PBEsol run on GaNbZr (I4/mmm, no. 139) finished: volume per atom = 18 A^3/atom
r2SCAN run on Nb4Ag3RbO12 (Pm, no. 6) finished: volume per atom = 13 A^3/atom
PBE run on LuSe3 (Cmcm, no. 63) finished: volume per atom = 25 A^3/atom
r2SCAN run on Rb3Lu2(AsO4)3 (P-1) finished: volume per atom = 15 A^3/atom
r2SCAN run on Ta4GaC3 (R-3m) finished: volume per atom = 13 A^3/atom
r2SCAN+rVV10 run on BiSCl (Pmmn, no. 59) finished: volume per atom = 28 A^3/atom; vs lab value: BiSCl (Pnma): volume = 25.79 Å³/atom (diffraction)
r2SCAN run on CaTiGeO5 (P21/c), no spin finished: volume per atom = 12 A^3/atom
r2SCAN run on ZnBaAsH (P3m1, no. 156) finished: volume per atom = 21 A^3/atom
r2SCAN run on MgLiH3 (Pna21, no. 33) finished: volume per atom = 9 A^3/atom
r2SCAN run on Lu2InC (P63/mmc) finished: volume per atom = 21 A^3/atom
PBEsol run on Lu2YS4 (C2/m) finished: volume per atom = 22 A^3/atom
r2SCAN run on Na3TeF (P63/mmc, no. 194) finished: volume per atom = 21 A^3/atom